Computed values

When the zinc cadmium oxide ZnCd2O3 (#9) is calculated with r²SCAN (remark: doubtful: the gap is so narrow that the bands may be inverted), the conduction-band effective mass is 0.06 mₑ.

When LiSrP (P4/nmm) is calculated with HISS+SOC, the elastic constant C13 is 32.58 GPa, the elastic constant C33 is 65.00 GPa, the elastic constant C44 is 37.74 GPa, the Voigt-Reuss-Hill Poisson ratio ν_VRH is 0.210, the longitudinal wave velocity of the polycrystalline aggregate is 5.439 km/s and the shear sound speed (polycrystalline) is 3.295 km/s.

We ran GGA-PBEsol on TaAl intermetallic (#63) and found that its lowest optical phonon frequency at Γ (imaginary shown as negative) is 55.60 cm⁻¹.

When the magnesium telluride MgTe (#160) ((0001) in-plane biaxial strain of +0.5%) is calculated with HSE, the computed minimum direct band gap is 3.206 eV. When unstrained MgTe (F-43m) is measured, the band gap is 3.6 eV.

We ran PBEsol+U on the francium molybdenum copper iodide Fr2MoCuI6 (#225) (remark: not the ground state) and found that its magnetization M is 0.30 μ_B/atom.

When ordered In0.6Al0.4N (#44) is calculated with evGW@r²SCAN, the computed electronic band gap is 1.85 eV. When In0.6Al0.4N (alloy, P63mc) is measured, the optical gap is 2.3 eV (film, 298 K, apparent gap, high residual carrier concentration, optical transmittance).

When the magnesium iron oxide MgFeO2 (#141) is calculated with MACE-MPA-0 (machine-learned potential) (remark: doubtful: it relaxed to a cell whose proportions differ from the given one's by over 8%), the mean atomic volume is 10.5 Å^3/atom.

We ran SCAN0 on bct Si (#139) (under uniaxial strain of +1.5% in the [001] direction, other dimensions fixed) and found that its computed minimum direct band gap is 1.541 eV. Measurements on unstrained Si (phase not stated) find a smallest direct gap of 3.4 eV (4 K).

We ran r²SCAN+rVV10 on BaIr2Ni intermetallic (#160) and found that its electronic density of states near the Fermi level (within about 0.2 eV) is 0.949 states/eV per atom and its average Fermi velocity is 1.070 10⁵ m/s.

When Ag2GeTe3 (Imm2) is calculated with MS-B86bl (remark: doubtful: it includes the strain energy of another functional's geometry), the E_form is -0.08 eV atom⁻¹.

We ran DD-r²SCANH on Li3H3P2 (Pm) and found that its computed minimum direct band gap is 3.512 eV.

When the copper zinc chloride Cu2ZnCl4 (#121) is calculated with MACE-MPA-0+D3(BJ) (machine-learned potential) (remark: without LO-TO splitting), the ω_max(Γ) is 278 cm⁻¹.